First-principles data

[PBEsol] Ir3Co [I4/mmm], +1% uniaxial strain along [001]: magnetic moment = 0.30 μ_B/atom
[PBEsol+SOC] NaAc2FeS6 [Fm-3m]: magnetic moment = 0.27 μ_B/atom
[r²SCANh] ilmenite nickel titanate: magnetic moment = 0.40 μ_B/atom [experiment: saturation moment per atom 0.446 μB (in a saturating field, 1.5 K, pulsed-field magnetisation)]
[PBEsol] MnCoPd2Ni8 [P-1]: magnetic moment = 0.89 μ_B/atom
[LDA (VWN)] Fe5Si [P4/mmm]: magnetic moment = 1.75 μ_B/atom
[TM] Co4NiCu3 [R-3m]: magnetic moment = 0.92 μ_B/atom
[PBEsol] NbCo4Pt [F-43m], +3% biaxial strain in the (001) plane, other dimensions held: magnetic moment = 0.86 μ_B/atom
[r²SCAN] Fe3Co3Ni [I4mm]: magnetic moment = 2.06 μ_B/atom
[LDA] LaCoGe [P4/nmm], on the lattice of LaCoSi: magnetic moment = 0.00 μ_B/atom
[HSE06] Sr2RuRhO6 [R-3]: magnetic moment = 0.30 μ_B/atom
[HSE06] CsMnCoCl6 [P312]: magnetic moment = 0.56 μ_B/atom
[PBEsol+SOC] UAg2Si2 [P4/nmm]: magnetic moment = 0.41 μ_B/atom
[PBEsol+SOC] Fe2InSi [P4/mmm]: magnetic moment = 0.35 μ_B/atom
[PBEsol] NiRu3Co2 [Amm2]: magnetic moment = 0.31 μ_B/atom
[LDA+U] SnVF5 [Immm], spins alternating (110) planes: magnetic moment = 0.00 μ_B/atom
[WC] CuFeO2 (cuprous ferrite) [P63/mmc], spins up-down-up-down: magnetic moment = 0.00 μ_B/atom [experiment: CuFeO2 (delafossite, rhombohedral, R-3m): saturation moment per atom 1.25 μB (powder, in a saturating field, 8 K, pulsed-field magnetization)]
[r²SCAN] MgMnCu4Zn2 [P4/mmm], +3% biaxial strain in the (100) plane, other dimensions held: magnetic moment = 0.00 μ_B/atom
[MS-PBEl] HfTiVTe6 [P3m1]: magnetic moment = 0.14 μ_B/atom
[r²SCAN+rVV10] PbCo2F6 [P-31m]: magnetic moment = 0.67 μ_B/atom
[PBEsol] MnAu9Cu2 [P4/mmm], at 5 GPa: magnetic moment = 0.36 μ_B/atom
[r²SCAN+SOC] Na2FeRuS6 [R-3]: magnetic moment = 0.34 μ_B/atom
[LDA] FeCo4Sn5 [P4/mmm]: magnetic moment = 0.36 μ_B/atom
[PBEsol] Cd6Co [R-3]: magnetic moment = 0.11 μ_B/atom
[rVV10] TaMnSe5 [P21/m], +1.5% uniaxial strain along [010], other dimensions held (remark: not the ground state): magnetic moment = 0.52 μ_B/atom
[r²SCAN] Fe2CoMn3Ni2 [R3m], on the lattice of Fe2CoPd3Ni2: magnetic moment = 2.53 μ_B/atom
[SCAN0] FrMnSb [P4/nmm]: magnetic moment = 0.00 μ_B/atom
[r²SCAN] HfNb5CrN7 [I4mm]: magnetic moment = 0.21 μ_B/atom
[HSE06] Mn6NiAs2 [P-62m]: magnetic moment = 3.06 μ_B/atom
[PBEsol] Ti5VAg8 [Cmmm], +2.4% biaxial strain in the (001) plane, other dimensions held (remark: not the ground state): magnetic moment = 0.15 μ_B/atom
[PBEsol+SOC] Rb3RuH6 [Fm-3m], at 3 GPa: magnetic moment = 0.09 μ_B/atom
[r²SCAN] Ti3Au5 [P4/mmm]: magnetic moment = 0.30 μ_B/atom
[r²SCAN] Ni4Co2AuIn3 [Pm], +1.5% biaxial strain in the (001) plane: magnetic moment = 0.49 μ_B/atom